DFT results

| Formula | Space group | Case | Method | Remark | Result | experiment |
|---|---|---|---|---|---|---|
| Ga2Al2P3Sb | R3m | - | PBEsol | - | single-crystal elastic constant C44 34.62 GPa; ν_H 0.272; Vickers hardness predicted by an empirical model 5.797 GPa; v_L (polycrystal) 5.679 km/s; isotropic aggregate V_S 3.179 km/s; Debye temperature (elastic) 374.3 K | - |
| La4GeAsTe2 | P2/m | - | PBEsol | - | Debye temperature (elastic) 245.2 K | - |
| Sc6PtSe2 | P-62m | keeping the Sc6PtTe2 lattice | HSE06 | - | computed bandgap 0.00 eV | - |
| KAlO2 | Pbca | +1.6% biaxial strain in the (001) plane, other dimensions held | PBEsol | - | effective mass of electrons 0.42 mₑ | - |
| C22H14 | P-1 | at 2 GPa | r2SCAN+D4 | - | computed bandgap 0.36 eV | C22H14 (P-1) at ambient pressure: optical gap = 1.84 eV (single crystal, 20 K, transmission EELS) |
| MgV2O4 | Cmcm | spins alternating (010) planes | HSE06 | - | maximum local spin moment 1.594 μB | MgV2O4 (tetragonally distorted spinel, I-4m2): ordered moment = 0.47 μB (for V, neutron diffraction) |
| LuTiNO2 | Imma | - | r2SCAN | - | volume 11.2 Å³/atom | - |
| Ag6AsPTe8 | Pm | - | PET-OMAD-S (machine-learned potential) | - | heat of formation 0.08 eV/atom | - |
| Ta2GaCl6 | C2/m | on the lattice of V2GaCl6 | r2SCAN+rVV10 | - | nearest-neighbor distance averaged over all atoms 2.544 angstrom; average nearest-neighbor distance at the 6-coordinate Ta site 2.517 angstrom | - |
| Zr5Pt3 | P-4m2 | - | EAM (force field) | - | volume 20.6 Å³/atom | - |
| KScBi2O6 | R3 | - | PBEsol | - | volume 14.9 Å³/atom | - |
| Mn4Fe2GeSi | P-4m2 | - | LDA | doubtful | magnetization M 0.52 Bohr magnetons per atom | - |
| LaIrSbO6 | P-31c | - | MACE-MPA-0 (machine-learned potential) | - | polycrystalline shear modulus in the Voigt-Reuss-Hill approximation 44.17 GPa; Hill-averaged Young's modulus 119.0 GPa; Γ-point frequency of the computational cell's topmost phonon branch 625.9 cm⁻¹; energy relative to the P312 ordering -4.351 meV atom⁻¹; ν_H 0.347; v_L (polycrystal) 5.143 km/s | - |
| Y3Ni2MnAl3 | P-62m | -2.25% isotropic strain within the (0001) plane | r2SCAN | - | DOS within ~0.2 eV of E_F 0.588 states/eV per atom; spin polarization near E_F 13.95 %; maximum local spin moment 3.202 μB | - |
| Sc3Al2N5 | I-4m2 | - | PBEsol | - | volume 12.6 Å³/atom | - |
| Fr2P3 | Fmmm | - | TM | doubtful: it includes the strain energy of another functional's geometry | heat of formation -0.47 eV/atom | - |
| fluorite-type AuAl2 | - | -1% isotropic strain within the (111) plane | r2SCAN | - | volume 17.9 Å³/atom | unstrained AuAl2 (Fm-3m): volume = 18.00 Å³/atom (diffraction) |
| Fe4C2AsSe | P-6m2 | - | PBEsol | - | DOS within ~0.2 eV of E_F 0.860 states/eV per atom; spin polarization near E_F -29.51 %; maximum local spin moment 0.982 μB | - |
| In5Ga2PSb6 | R3m | -2% biaxial strain in the (0001) plane | r2SCAN | - | ΔE vs. the undeformed cell 8.590 meV atom⁻¹; average in-plane stress (σ_xx + σ_yy)/2 (tensile > 0) -2.192 GPa | - |
| Co2Ni3 | Immm | keeping the Rh2Ni3 lattice | PBEsol | doubtful | magnetization M 1.10 Bohr magnetons per atom | - |
| Ca2GeSe4 | P2_1/m | - | MS1 | doubtful: it includes the strain energy of another functional's geometry | heat of formation -1.26 eV/atom | - |
| CI3F3Si | C2/m | - | HSE06+D3(BJ) | - | computed bandgap 3.57 eV | - |
| Pb3S2Te | C2/c | - | HSE06 | - | heat of formation -0.48 eV/atom | - |
| InAl3AsSb3 | R3m | - | LAK | - | effective mass of electrons 0.11 mₑ | - |
| Ca2HfS4 | Pbam | keeping the Sr2HfS4 lattice | r2SCAN | - | nearest-neighbor distance averaged over all atoms 2.653 angstrom; average nearest-neighbor distance at the 7-coordinate Ca site 3.019 angstrom | - |
| 2H-NbS2 | P63/mmc | -2% uniaxial strain along [11-20] | rev-vdW-DF2 | - | DOS within ~0.2 eV of E_F 0.874 states/eV per atom; ΔE vs. the undeformed cell 4.102 meV atom⁻¹; uniaxial normal stress (compression negative) -3.440 GPa | - |
| YScTaNbO8 | P2 | uniaxial strain ε = +3% along [100] | r2SCAN | - | volume 12.2 Å³/atom | - |
| Ti4Mo | R-3m | - | r2SCAN | - | volume 16.7 Å³/atom | - |
| CrFe3Te4 | P-43m | -2% isotropic strain within the (001) plane | v2-sregTM | doubtful: the cells may be in different spin or electronic states, so their differences needn't come from the stated change | DOS within ~0.2 eV of E_F 0.390 states/eV per atom; spin polarization near E_F -22.48 %; maximum local spin moment 2.478 μB | - |
| RbCr5S8 | C2/m | - | r2SCAN | - | lattice parameter a 18.01 angstrom; cell length b 3.498 angstrom; unit-cell edge length c 8.769 angstrom; density 3.749 g/cc; nearest-neighbor distance averaged over all atoms 2.446 angstrom; β (conventional cell) 105.2 ° | a = 17.835, b = 3.452, c = 8.654 Å (diffraction, on the paper's own axes) |
| Pb2ScBiSn2O9 | Cmmm | on the lattice of Ba2ScBiSn2O9 | PBEsol | - | strong optical absorption onset E_onset at 10 μm⁻¹ 2.751 eV; R(589 nm) 25.70 %; n(589 nm) 3.056; imaginary part of the refractive index at 589 nm 0.032; n(193 nm) 1.849; imaginary part of the refractive index at 193 nm 2.071 | - |
| Sn3Si6C | Imm2 | +1% biaxial strain in the (001) plane, other dimensions held | r2SCAN | - | ΔE vs. the undeformed cell 2.433 meV atom⁻¹; average in-plane stress (σ_xx + σ_yy)/2 (tensile > 0) 1.795 GPa | - |